Calculated properties

According to HISS+SOC, β-SnTe ((111) in-plane biaxial strain of +2%, no out-of-plane cell relaxation) (remark: doubtful: so small a gap may close between the k-points) has a computed energy gap of 0.03 eV. In the lab, unstrained SnTe (rock salt, Fm-3m) shows a band gap of 0.18 eV.